DFT results

According to r2SCAN+rVV10, rhombohedral Na4 Te3 in R-3m, #166 has a calculated electronic band gap of 1.02 eV. At the r²SCAN level, tetragonal Co1 P1 Ta4 in P4/mcc, #124 shows a calculated electronic band gap of 0.00 eV. At the HSE level, orthorhombic Bi1 Li1 Sr1 in Pnma, #62 shows a calculated electronic band gap of 1.04 eV. Experimentally, CaPtAs (I41md) has a band gap of 0 eV (a metal, no gap). According to r²SCAN, CaPtAs in P63/mmc has a calculated electronic band gap of 0.00 eV. According to DD-RSH-CAM with spin-orbit coupling, tetragonal Ca1 H4 Rb2 in I4/mmm, #139 has a calculated electronic band gap of 6.22 eV. At the an optimally tuned hybrid with spin-orbit coupling level, Tl4HgI6 in P4/mnc shows a calculated electronic band gap of 2.21 eV. At the HSE level, MoTeO5 in P21 shows a calculated electronic band gap of 3.28 eV. According to HSE, SiBrCl in P21/m has a calculated electronic band gap of 2.73 eV. According to HSE, tetragonal B1 Cs1 K2 P2 in I4/mmm, #139 has a calculated electronic band gap of 2.57 eV. According to r²SCAN, hexagonal Ca1 Zn2 in P6/mmm, #191 has a calculated electronic band gap of 0.00 eV. At the r2SCAN+rVV10 level, Tl2IBr in Pmma shows a calculated electronic band gap of 2.06 eV. According to an optimally tuned hybrid with spin-orbit coupling, monoclinic Al1 Bi1 O4 Sr1 in Cm, #8 has a calculated electronic band gap of 4.02 eV. At the HSE level, trigonal O6 Sn2 W1 in P3, #143 shows a calculated electronic band gap of 1.89 eV. According to GGA-PBE, cubic Al1 Pt1 Si1 in F-43m, #216 has a calculated electronic band gap of 0.00 eV. According to HSE, tetragonal Ba1 F1 K1 N6 in I4/mcm, #140 has a calculated electronic band gap of 4.29 eV. Measurements on SnS (Pnma) find a band gap of 1.1 eV. According to HSE, alpha-SnS has a calculated electronic band gap of 0.67 eV. According to HSE, spinel Li2MoO4 has a calculated electronic band gap of 5.47 eV. According to HSE, orthorhombic Ge1 Pb1 S2 in Pmc21, #26 has a calculated electronic band gap of 1.52 eV. At the r²SCAN level, tetragonal F2 Na8 Te3 in I-4m2, #119 shows a calculated electronic band gap of 2.53 eV. In the lab, Ca1 N2 Sn1 (R-3m) shows a band gap of 2.3 eV (UV-vis diffuse reflectance). According to DD-RSH-CAM with spin-orbit coupling, rhombohedral Ca1 N2 Sn1 in R-3m, #166 has a calculated electronic band gap of 2.88 eV. At the HSE level, hexagonal As1 Mg1 Na1 in P63mc, #186 shows a calculated electronic band gap of 1.40 eV. At the HSE level, defect chalcopyrite CdGa2Te4 shows a calculated electronic band gap of 1.95 eV. At the HSE level, orthorhombic Br2 In1 Tl1 in Pmma, #51 shows a calculated electronic band gap of 1.81 eV. In the lab, LaCl3 (P63/m) shows an optical gap of 6.53 eV (10 K, luminescence excitation spectrum). At the HSE level, hexagonal LaCl3 shows a calculated electronic band gap of 5.77 eV. When GeSe (Pnma) is measured, the band gap is 1.2 eV (optical). At the HSE06 with spin-orbit coupling level, α-GeSe in Pnma shows a calculated electronic band gap of 0.93 eV. According to r²SCAN, Pa3HfCo4Sn4 in P-43m has a calculated electronic band gap of 0.00 eV. At the HSE level, rhombohedral Al3 B4 O12 Tl1 in R32, #155 shows a calculated electronic band gap of 3.23 eV. At the r²SCAN level, trigonal Ge2 Se4 Ta1 in P3m1, #156 shows a calculated electronic band gap of 0.00 eV. At the GGA-PBEsol level, TiRuTe in F-43m shows a calculated electronic band gap of 0.75 eV. At the r2SCAN+rVV10 level, hexagonal K1 Li12 Na1 S7 in P-6, #174 shows a calculated electronic band gap of 4.31 eV. Experiment gives Ag3AsS3 (R3c) a band gap of 2.0 eV (approximate). At the HSE level, proustite Ag3AsS3 shows a calculated electronic band gap of 1.77 eV. According to HSE, triclinic F6 O11 Tc4 in P-1, #2 has a calculated electronic band gap of 3.13 eV.